Calculated properties

crystal  space group  case  expt.  functional  average volume per atom [Å3/atom]
BaNi3  R-3m  -  -  MACE-MPA-0 (machine-learned potential)  20.1
CS14  R-3m  at 1 GPa  CS14 (R-3m) at ambient pressure: volume 25.30 Å³/atom (diffraction)  r²SCAN+D3(BJ)  23.8